rhombohedral FeAu<sub>2</sub>Ni<sub>4</sub> (R-3m, rhombohedral) by EAM (force field) => C44 39.12 GPa
L12 TaIr3 (Pm-3m) by DFT (r2SCAN) => a-axis length 3.905 Å, ρ<sub>calc</sub> 21.13 g/cm3, mean nearest-neighbour distance 2.761 Å; vs experiment: a = 3.889 Å (diffraction), density = 20.6 g/cm³ (approximate)
rhombohedral Hf<sub>8</sub>O<sub>13</sub> (R-3, rhombohedral), under biaxial strain of +0.8% in the (10-10) plane by DFT (PBE) => atomic volume 14.3 Å³ per atom
cubic NaAg<sub>3</sub>I<sub>4</sub> (P-43m, cubic), under biaxial strain of +0.75% in the (001) plane by DFT (PBEsol) => ρ<sub>calc</sub> 4.921 g/cm3, mean nearest-neighbour distance 2.837 Å, minimum first-shell distance around Na 3.015 Å, d<sub>max</sub> from Na to its first coordination shell 3.015 Å, lattice strain Δd/d<sub>0</sub> of the (001) planes -1.242 %
tetragonal TiWAl<sub>6</sub> (P4/mmm, tetragonal) by WC => density of states within about 0.2 eV of the Fermi energy 0.353 states/eV per atom
tetragonal MgZnTe<sub>2</sub> (P-4m2, tetragonal) by DFT (PBEsol) => static dielectric constant κ 9.6
InAlN2 (P3m1), -3% uniaxial strain along [0001] by WC => calculated band gap E<sub>g</sub> 1.07 eV; vs experiment: Al0.5In0.5N (alloy, wurtzite, P63mc): optical gap = 2.56 eV (film, sputtered on sapphire, degenerate n-type 10^20-10^21 cm-3, Burstein-Moss shifted)
tetragonal Cs<sub>2</sub>AgSbCl<sub>6</sub> (cesium silver antimony chloride) (P4/mmm, tetragonal), ordered, space group P4/mmm, 33% unlike pairs by PET-MAD-S 1.6+D3(BJ) (machine-learned potential) => total-energy difference E − E(ordered Fm-3m) 45.56 meV per atom
tetragonal SiTa (I-4m2, tetragonal) by DFT (PBE) => ρ<sub>calc</sub> 10.26 g/cm3, mean nearest-neighbour distance 2.539 Å, a-axis length 4.875 Å, unit cell dimension c 2.849 Å, mean Ta-site bond distance (CN = 6) 2.642 Å
orthorhombic Fe<sub>2</sub>CoPd (Cmmm, orthorhombic) by PET-OMat-S (machine-learned potential) => B<sub>0</sub> 170 GPa
orthorhombic PbCoOSe (Cmcm, orthorhombic) by WC => magnetic moment per atom 0.73 μB per atom
orthorhombic ZrTiO<sub>4</sub> (zirconium titanate) (Cmmm, orthorhombic), under biaxial strain of -2% in the (001) plane by DFT (PBE) => calculated band gap E<sub>g</sub> 2.12 eV; vs experiment: unstrained ZrTiO4 (alloy, Pbcn): band gap = 3.65 eV (diffuse reflectance at room temperature)